cobalt gallium arsenide (Co2GaAs) in P2_1, (001) slab, 4.7 Å film
functional: DFT (PBE)
work function: 4.53 eV

YScTaNbO8 in P2
functional: DFT (PBEsol)
hole mass (harmonic mean over directions): 1.840 m_e
energy of mixing from YScTa2O8 and YScNb2O8 in the P2 structure: -0.143 meV/atom

ordered In0.2Ga0.8As0.4P0.6 in P1
functional: PET-OMat-S+D3(BJ) (machine-learned potential)
bulk modulus: 71 GPa

(100)-oriented ordered Si0.5Ge0.5 surface in Iba2, 6.8 Å film, hydrogen-capped
functional: DFT (PBE)
remark: doubtful: it includes the strain energy of another functional's geometry
surface energy relative to the bulk and H2 molecules: 0.200 J/m²

Nb
functional: PET-MAD-S 1.6 (machine-learned potential)
volume: 18.2 Å³ per atom
lab value: volume = 18.07 Å³/atom (diffraction)

gamma-brass Ir2Zn11, Fe dopant on an Ir site, 1 in 4
functional: DFT (PBEsol)
substitution energy: 0.94 eV

Bi2Br3Cl3, sheet
functional: optB88-vdW
remark: doubtful: it includes the strain energy of another functional's geometry
energy of mixing from BiBr3 and BiCl3 as such sheets: 1.585 meV/atom

SiO2 in I-4, (110) surface, 6.3 Å film
functional: DFT (PBEsol)
ionization energy: 8.16 eV
lab value: SiO2 (amorphous): ionisation energy = 9.4 eV

smithsonite (ZnCO3)
functional: DFT (PBEsol)
calculated band gap: 3.61 eV

CdI2-type PtSe2
functional: DFT (r2SCAN)
remark: doubtful: it includes the strain energy of another functional's geometry
formation energy: -0.42 eV per atom

WMo3S4Te4 in Pm, neutral Mo vacancy (site 2 of 3), 24-atom cell, from the pure elements
functional: DFT-LDA
remark: doubtful: it includes the strain energy of another functional's geometry
formation energy: 3.73 eV

Ge2Si in Pmn2_1, neutral Ge-site vacancy (next to 4 Si), 24-atom cell
functional: DFT (r2SCAN)
mean outward shift of the defect site's first shell of neighbours: -0.613 Å
largest shift of a host atom: 2.174 Å

Bi3SbSe6, 2D slab
functional: PBEsol+D3(BJ)
remark: doubtful
electron affinity: 5.23 eV

(100)-oriented intermetallic YScPb surface in I4/mmm, 9.0 Å film
functional: DFT (PBE)
mean distance to the nearest neighbour: 3.138 Å
distance between the film's outermost nuclei: 6.936 Å
shortest distance between two atoms: 3.089 Å

(001)-oriented B20 RuGe surface, 9.6 Å film
functional: DFT (PBE)
work function: 4.59 eV

manganese telluride (MnTe2) in Pa-3, (001) slab, 6.3 Å film
functional: DFT (PBE)
remark: doubtful
density of states within about 0.2 eV of the Fermi level: 0.422 states/eV per atom
spin polarisation near the Fermi level: -40.13 %

NbSi3C4 in R3m
functional: DFT (PBEsol)
remark: doubtful: the average over energy may be far from the value at the Fermi level itself, and can even change the other way
density of states within about 0.4 eV of the Fermi level: 0.290 states/eV per atom

(100)-oriented α-MoGe2 surface, 12.6 Å film
functional: DFT (PBE)
remark: doubtful: it includes the strain energy of another functional's geometry
surface energy: 1.76 J/m²

CuAl2O2S2 in Imma, Cl dopant on a S site, 1 in 8
functional: DFT (PBEsol)
density of states within about 0.4 eV of the Fermi level: 0.259 states/eV per atom

ordered MgS0.75Te0.25 in P3m1, Sb dopant on a Te site, 1 in 4
functional: r²SCAN0
calculated gap between filled and empty levels: 0.000 eV

Nb2AsP in Imm2, (010) surface, 6.8 Å film
functional: DFT (PBEsol)
work function: 4.67 eV

CdHgPI in Pmm2
functional: DFT (PBEsol)
remark: doubtful
mean electronic relative permittivity: 8.561
long-wavelength refractive index (mean over directions): 2.926

intermetallic AuCuSn2, (010)-oriented film, about 11 Å thick ({0001} on the underlying hexagonal axes)
functional: DFT (PBEsol)
density of states within about 0.2 eV of the Fermi level: 0.536 states/eV per atom

ordered Cd0.6Zn0.4S0.6Te0.1Se0.3 in P1
functional: Stillinger-Weber (force field)
bulk modulus: 67 GPa

TaMoS2Se2 in P3m1, neutral Mo-site vacancy, 24-atom cell, from the pure elements
functional: DFT-LDA
remark: doubtful: it includes the strain energy of another functional's geometry
formation energy: 5.85 eV

sodium magnesium arsenide (NaMgAs) in P4/nmm, neutral Mg-site vacancy, 48-atom cell, from the pure elements
functional: DFT-LDA
remark: doubtful: it includes the strain energy of another functional's geometry
formation energy: 3.15 eV

scandium aluminum phosphide (ScAl2P3) in P-6m2, (11-20) slab, 7.3 Å film
functional: DFT (PBEsol)
remark: doubtful: it includes the strain energy of another functional's geometry
surface energy: 1.16 J/m²

(100)-oriented ordered SnS0.5Se0.5 surface in Pmn2_1, 4.1 Å film
functional: HSE06@PBE
electron affinity: 3.81 eV

CdCl2 in R-3m, sheet, 3 layers
functional: DFT (PBE)
calculated band gap: 3.69 eV
lab value: bulk CdCl2 (R-3m): band gap = 6.4 eV (single crystal, near-normal-incidence reflectance)

Mg5Zn2Se7 in Immm
functional: DFT-LDA
formation energy: -0.97 eV per atom

ordered Hf0.5Ti0.5GeO4 in Immm, neutral O-site vacancy (next to 2 Ge and 1 Ti), 36-atom cell, from the pure elements
functional: DFT (r2SCAN)
remark: doubtful
formation energy: 4.60 eV

(001)-oriented ordered Ge0.5Si0.5O2 surface in P2_1/c, 4.7 Å film
functional: rigid-ion Morse (force field)
surface energy: 1.69 J/m²